Computed values

Crystal & Symmetry & System & Method & Remark & Result & measured \\
\hline
HgPb₂Sn₂Te₅ & R3m & - & TM & - & mean density of states in a window of roughly ±0.2 eV centred on E_F 0.207 states/eV per atom & - \\
FeC₄O₄ & Ibam & - & r2SCAN+rVV10 & - & harmonic average of the effective mass of holes over crystal directions 2.742 m_e & - \\
CaPb₄S₅ & I4/m & - & r²SCAN & - & theoretical energy band gap 1.42 eV & - \\
Sr2PtCd & R3m & - & optB86b-vdW & doubtful & Fermi velocity averaged over the Fermi surface 4.491 10⁵ m/s & - \\
HgZnSSe & P2/m & - & PBEsol & without LO-TO splitting & top zone-centre optical mode 261 cm⁻¹ & - \\
ScNi2 & Fd-3m & +1% uniaxial strain along [001] & r2SCAN+rVV10 & - & mean atomic volume 13.3 Å³/atom & unstrained ScNi2 (Fd-3m): volume = 13.72 Å³/atom (diffraction) \\
Pd₂PtCo₅ & Cmmm & - & EAM (force field) & - & mean atomic volume 12.6 Å³/atom & - \\
Sr2Sc2O5 & P4/mmm & -2% uniaxial strain along [100] & HSE06 & doubtful & harmonic average of the effective mass of holes over crystal directions 1.124 m_e & - \\
InIrF₆ & R-3 & - & PBEsol & - & electron effective mass 0.57 m_e & - \\
CaMnPH & P6₃mc & - & SevenNet-l3i5 (machine-learned potential) & not the ground state & mean atomic volume 15.9 Å³/atom & - \\
Ca6W2N6O & R-3 & at 6 GPa & PBEsol & - & photon energy at which the absorption coefficient reaches 10 μm⁻¹ 1.570 eV; 589 nm reflectivity 26.30 %; optical constant n at 589 nm 2.712; 589 nm extinction coefficient 0.970; optical constant n at 193 nm 1.859; 193 nm extinction coefficient 1.414 & - \\
vanadium dioxide (VO₂) & Fm-3m & using the WO₂ cell parameters & PBEsol+DMFT & - & largest persistent d-electron local moment in the paramagnet 1.042 Bohr magnetons; largest instantaneous d-electron local moment 1.569 Bohr magnetons & - \\
ordered Zr₀.₅Ti₀.₅SeHBr & R3m & (0001) plane strained biaxially by -0.75% & GW (G0W0 from r2SCAN) & - & theoretical energy band gap 2.38 eV & - \\
Zr₂WTe₆ & C2/m & - & r2SCAN+rVV10 & - & mean density of states in a window of roughly ±0.2 eV centred on E_F 0.661 states/eV per atom & - \\
Ru₅Ir & Cmmm & - & PET-OMat-S (machine-learned potential) & - & E_f 0.05 eV/atom & - \\
MnAu₄CuGa₂ & P4/mmm & using the MnRh₄CuGa₂ cell parameters & SCAN & - & magnetic moment 0.48 Bohr magnetons per atom & - \\
PtTa2S4Se2 & C2/m & +1.2% uniaxial strain along [010] & r2SCAN+D3(BJ) & - & mean density of states in a window of roughly ±0.2 eV centred on E_F 0.130 states/eV per atom; E_strain 1.590 meV per atom; uniaxial normal stress (compression negative) 2.123 GPa & - \\
WRu₈ & I4/mmm & - & HSE06 & - & mean density of states in a window of roughly ±0.2 eV centred on E_F 0.895 states/eV per atom & - \\
Ta₂Se₃ & P2₁/m & (001) plane strained biaxially by -3% & r²SCAN & - & cell length a 6.412 Å; unit-cell edge length b 3.323 Å; c-axis lattice parameter 9.430 Å; theoretical density 10.16 g cm⁻³; mean distance to the closest neighbouring atom 2.566 Å; smallest first-neighbour distance of selenium 2.502 Å & Ta2Se3 (P21/m): a = 6.495, b = 3.408, c = 9.206 Å (cell quoted from ICSD 42982, on the paper's own axes); unstrained Ta2Se3 (Mo2S3 type, P21/m): density = 10.04 g/cm³ (X-ray density, X-ray diffraction) \\
TaNbCN & R-3m & uniaxial ε_[0001] = +3.6%, ε_⊥ = 0 & r²SCAN & - & mean density of states in a window of roughly ±0.2 eV centred on E_F 0.269 states/eV per atom; E_strain 21.76 meV per atom; uniaxial normal stress (compression negative) 17.36 GPa & - \\
Tl₂SeCl₄Br₂ & I4/mmm & (001) plane strained biaxially by -3% & SCAN & doubtful & harmonic average of the effective mass of holes over crystal directions 1.757 m_e & - \\
ZrVSi & P-62m & - & optB86b-vdW+SOC & - & magnetic moment 0.21 Bohr magnetons per atom & - \\
TiMoCo₆ & Fm-3m & - & r²SCAN & - & E_f 0.01 eV/atom & - \\
C7H5Br2NO2 & P-1 & - & LDA & - & theoretical energy band gap 2.70 eV & - \\
MgHg₅Te₆ & P3m1 & - & r²SCAN & - & theoretical density 7.026 g cm⁻³; mean distance to the closest neighbouring atom 2.836 Å; cell length a 4.634 Å; c-axis lattice parameter 22.78 Å; ⟨d_NN⟩ (Hg site, 4-fold coordination) 2.848 Å & - \\
W₂Co₃Ni₃ & R32 & (0001) plane strained biaxially by +2.25% & EAM (force field) & - & mean atomic volume 12.9 Å³/atom & - \\
Ru2Al3 & I4/mmm & -1% biaxial strain in the (001) plane & r²SCAN & - & mean atomic volume 13.3 Å³/atom & - \\
TaMoRu2Ni2Si6 & Cm & +3% uniaxial strain along [001], other dimensions held & BEEF-vdW & - & mean density of states in a window of roughly ±0.4 eV centred on E_F 0.433 states/eV per atom; E_strain 8.358 meV per atom; uniaxial normal stress (compression negative) 5.936 GPa & - \\
C₇H₄I₂Se & P2₁/m & - & LDA & doubtful & harmonic average of the effective mass of holes over crystal directions 1.335 m_e & - \\
La3Cu2Ge4 & C2/m & - & r²SCAN & - & E_f -0.83 eV/atom & - \\
Ba₂SrCu₃As₃ & R32 & R32 chemical order, 42% hetero-pairs & PBEsol & - & mean atomic volume 23.3 Å³/atom & - \\
Fe₅Mn₃ & I4/mmm & - & SCAN+rVV10 & doubtful: it includes the strain energy of another functional's geometry & E_f 0.16 eV/atom & - \\